Computed values

HSEsol run on InN2Sc [No. 123], +1% [001] uniaxial strain, lateral dimensions fixed finished: calculated direct band gap = 2.177 eV
PBE run on Mg3O4Zn [No. 65] finished: calculated direct band gap = 3.169 eV
PBE+D3(BJ) run on α-OPb [No. 129] finished: calculated direct band gap = 2.150 eV; vs observed: smallest direct gap = 2.84 eV (300 K, optical absorption)
PBEsol run on CGa2S [No. 160] (remark: doubtful) finished: calculated direct band gap = 1.286 eV
HSE06@PBE run on Ga2AlPAs2 [I-4m2], +3% biaxial strain in the (001) plane, other dimensions held finished: calculated direct band gap = 1.232 eV
HSE06@PBE run on Al5Ga3N8 [No. 156], P3m1 ordered phase, 12% dissimilar pairs finished: calculated direct band gap = 4.013 eV
HSE06 run on STe3W2, freestanding sheet, +1.5% in-plane biaxial strain finished: calculated direct band gap = 1.629 eV
GW (G0W0@PBE) run on Cl3Y [No. 176] finished: calculated direct band gap = 6.167 eV